Within DFT-PBEsol, HfNb3O8 in R-3m (-2% biaxial strain in the (0001) plane) is found to have an atomic volume of 10.2 A^3/atom.
Within HSE06+D3, C2H4N2S2 in #14 is found to have a computed electronic band gap of 3.27 eV.
WTiS3Se in #156 (on the lattice of NbWS3Se) was studied in r2SCAN+D3(BJ), where its bulk modulus B_0 equals 50 GPa.
Measurements on Cd3AsCl3 (Pnma) find a volume of 26.93 Å³/atom (diffraction). Cd3AsCl3 in #6 was studied in DFT-r2SCAN, where its atomic volume equals 31.3 A^3/atom.
Within DFT-HSE06, CoGdGe3 in #107 is found to have an atomic volume of 17.5 A^3/atom.
Sn2GeSi5 in #46 was studied in MS1, where its harmonic mean of the directional hole effective masses equals 0.186 m_0.
Bi2Ca5OSe in #123 was studied in MACE-MPA-0 (machine-learned potential), where its elastic constant C44 equals 28.91 GPa, its Hill-averaged Poisson ratio equals 0.197, its polycrystalline longitudinal sound velocity equals 4.105 km/s, its transverse sound velocity v_t of the polycrystalline aggregate equals 2.522 km/s and its Debye temperature Θ_D from the average sound velocity equals 273.1 K.
Cu2KRbF6 in #97 (at 4 GPa) was studied in DFT-HSE06, where its largest local magnetic moment (spin contribution) equals 0.865 Bohr magnetons.
ZrPbPI in #160 was studied in MS0, where its atomic volume equals 30.3 A^3/atom.
AlW5Ti6 in #71 was studied in DFT-r2SCAN, where its enthalpy of formation equals -0.02 eV/atom.
Within DFT-r2SCAN, Ga2Pt2ScAl in #164 is found to have a mass per unit volume of 10.33 g/cc, an average nearest-neighbor distance ⟨d_NN⟩ of 2.631 Å, an a of 4.331 Å, a length of lattice vector c of 5.954 Å and an Al-site bond length averaged over the 14 nearest neighbours of 2.879 Å.
Within DFT-HSE06, BaSeP2O8 in C2/m (-1.5% biaxial strain in the (001) plane) is found to have a longest P–X distance (X = first-shell neighbor) of 1.551 Å and a strain perpendicular to the (001) plane of 0.972 %.
Within PET-MAD-S 1.6 (machine-learned potential), BaAg2ZnSi in Imm2 is found to have an enthalpy of formation of -0.17 eV/atom.
Within HISS+SOC, ZnCu2PdY4 in #166 is found to have an atomic volume of 21.9 A^3/atom.
Within r2SCAN-L, Zr2Ta2Ge3 in C2/m (remark: doubtful: it includes the strain energy of another functional's geometry) is found to have an enthalpy of formation of -0.36 eV/atom.
Within SevenNet-l3i5 (machine-learned potential), Pb2TiO3F2 in P4/nmm (remark: without LO-TO splitting) is found to have a highest-frequency Γ mode without LO–TO splitting of 803 1/cm.